Calculated properties

DFT-PBE predicts that CdO (space group Fm-3m) (+0.8% uniaxial strain along [110]) has a lowest optical phonon frequency at Γ (imaginary shown as negative) of 224.6 1/cm.
DFT-PBEsol predicts that CsInO2 (space group P63/mmc) (at 16 GPa) has a lowest optical phonon frequency at Γ (imaginary shown as negative) of 61.37 1/cm, a one-third of the trace of the high-frequency dielectric tensor of 4.704, a directionally averaged long-wavelength refractive index of 2.169 and an optical birefringence (extraordinary minus ordinary) of -0.049.
PBEsol+U predicts that MgZnO2 (space group R-3m) has a lowest optical phonon frequency at Γ (imaginary shown as negative) of 166.9 1/cm and a one-third of the trace of the high-frequency dielectric tensor of 4.047.
SevenNet-0 (machine-learned potential) predicts that ScRuCd2 (space group Fm-3m) has a lowest optical phonon frequency at Γ (imaginary shown as negative) of 42.16 1/cm.
DFT-PBE predicts that La2O2Se (space group P-3m1) (-3% biaxial strain in the (0001) plane) has a lowest optical phonon frequency at Γ (imaginary shown as negative) of 99.48 1/cm.
DFT-PBE predicts that MgSnN2 (space group P3m1) (on the lattice of MgGeN2) has a lowest optical phonon frequency at Γ (imaginary shown as negative) of 92.48 1/cm.
Stillinger-Weber (force field) gives a freestanding sheet of MoTe2 (+2.4% uniaxial strain along a shortest lattice vector) a lowest optical phonon frequency at Γ (imaginary shown as negative) of 116.7 1/cm.
PET-OMat-S (machine-learned potential) predicts that Mg2PdZn (space group P4/mmm) (+1% uniaxial strain along [001], other dimensions held) has a lowest optical phonon frequency at Γ (imaginary shown as negative) of 95.09 1/cm.
DFT-PBEsol gives quartz (SiO2) (space group P3121) (+1% uniaxial strain along [0001]) a lowest optical phonon frequency at Γ (imaginary shown as negative) of 117.8 1/cm, a one-third of the trace of the high-frequency dielectric tensor of 2.472, a directionally averaged long-wavelength refractive index of 1.572 and an optical birefringence (extraordinary minus ordinary) of 0.013. Experimentally, unstrained SiO2 (quartz (amethyst), P3121) has a size of the birefringence of 0.009 (single crystal). Experimentally, unstrained SiO2 (quartz, P3121) has a refractive index of 1.544 (optical frequencies). Experimentally, unstrained SiO2 (α-quartz, P3121) has an electronic permittivity of 2.4.
PET-OMat-S (machine-learned potential) gives TeMoO6 (space group P4/mmm) a lowest optical phonon frequency at Γ (imaginary shown as negative) of -321.6 1/cm.
DFT-PBEsol gives PtAu (space group P4/mmm) (+1% biaxial strain in the (110) plane, other dimensions held) a lowest optical phonon frequency at Γ (imaginary shown as negative) of 97.34 1/cm.
PET-OMat-S+D3(BJ) (machine-learned potential) gives Ga4Al2P3As3 (space group P3m1) a lowest optical phonon frequency at Γ (imaginary shown as negative) of 41.04 1/cm.
SevenNet-l3i5 (machine-learned potential) gives PdNiGe (space group P63/mmc) a lowest optical phonon frequency at Γ (imaginary shown as negative) of -52.46 1/cm.
DFT-PBEsol predicts that half-Heusler VFeSb (on the lattice of NbFeSb) has a lowest optical phonon frequency at Γ (imaginary shown as negative) of 184.6 1/cm.
PET-OMAD-S (machine-learned potential) gives Li3PbGaTe4 (space group P-43m) a lowest optical phonon frequency at Γ (imaginary shown as negative) of 22.60 1/cm.
MACE-MPA-0+D3(BJ) (machine-learned potential) gives β-TeO3 (+2.25% shear strain between [0001] and [11-20]) a lowest optical phonon frequency at Γ (imaginary shown as negative) of 211.7 1/cm.
DFT-PBE gives AuPS4 (space group I-4) a lowest optical phonon frequency at Γ (imaginary shown as negative) of 78.77 1/cm.
PET-OMAD-S (machine-learned potential) gives gamma-TiAl (at 3 GPa) a lowest optical phonon frequency at Γ (imaginary shown as negative) of 278.6 1/cm.
SevenNet-0 (machine-learned potential) predicts that W3MoFe8 (space group P3m1) has a lowest optical phonon frequency at Γ (imaginary shown as negative) of 84.71 1/cm.
PET-OMat-S (machine-learned potential) gives WFeZn2 (space group P4/mmm) a lowest optical phonon frequency at Γ (imaginary shown as negative) of 87.74 1/cm.
PET-OMat-S (machine-learned potential) gives Sc2InAlN4 (space group C2/m) (+2.4% uniaxial strain along [100], other dimensions held) a lowest optical phonon frequency at Γ (imaginary shown as negative) of 127.6 1/cm.
DFT-PBE predicts that Ni3S2 (space group R32) (-1.5% biaxial strain in the (0001) plane) has a lowest optical phonon frequency at Γ (imaginary shown as negative) of 193.2 1/cm.
PET-MAD-S 1.6 (machine-learned potential) predicts that B2NP (space group R3m) (+2.4% uniaxial strain along [0001], other dimensions held) has a lowest optical phonon frequency at Γ (imaginary shown as negative) of 313.4 1/cm.
GFN1-xTB (tight binding) gives a freestanding sheet of MoS2 (-0.8% biaxial strain in its plane) a lowest optical phonon frequency at Γ (imaginary shown as negative) of 245.1 1/cm.
MACE-MPA-0 (machine-learned potential) gives Pd2GeSi (space group Pmc21) a lowest optical phonon frequency at Γ (imaginary shown as negative) of 78.53 1/cm.
DFT-PBEsol gives Mg3SeTe2 (space group I-4m2) a lowest optical phonon frequency at Γ (imaginary shown as negative) of 45.74 1/cm, a one-third of the trace of the high-frequency dielectric tensor of 5.406, a directionally averaged long-wavelength refractive index of 2.325 and an optical birefringence (extraordinary minus ordinary) of 0.009.
DFT (LDA) predicts that 1T-PtSe2 (space group P-3m1) has a lowest optical phonon frequency at Γ (imaginary shown as negative) of 162.7 1/cm.
CHGNet 0.3.0 (machine-learned potential) predicts that B2 RuAl (space group Pm-3m) (-1.5% biaxial strain in the (001) plane) has a lowest optical phonon frequency at Γ (imaginary shown as negative) of 155.8 1/cm.
SevenNet-l3i5 (machine-learned potential) gives Ru2PtNi (space group P4/mmm) a lowest optical phonon frequency at Γ (imaginary shown as negative) of 21.05 1/cm.
GFN1-xTB (tight binding) predicts that B4NP2As (space group Amm2) has a lowest optical phonon frequency at Γ (imaginary shown as negative) of 165.7 1/cm.
vdW-DF2 gives Mg2PI (space group R3m) a lowest optical phonon frequency at Γ (imaginary shown as negative) of 52.27 1/cm.
DFT-PBE predicts that matlockite-type SrFCl (space group P4/nmm) has a lowest optical phonon frequency at Γ (imaginary shown as negative) of 99.23 1/cm, a one-third of the trace of the high-frequency dielectric tensor of 2.864, a directionally averaged long-wavelength refractive index of 1.692 and an optical birefringence (extraordinary minus ordinary) of -0.018. Experiment gives SrFCl (P4/nmm) an electronic permittivity of 2.71 (in the basal plane) and a refractive index of 1.627 (tetragonal, at 589 nm, along c).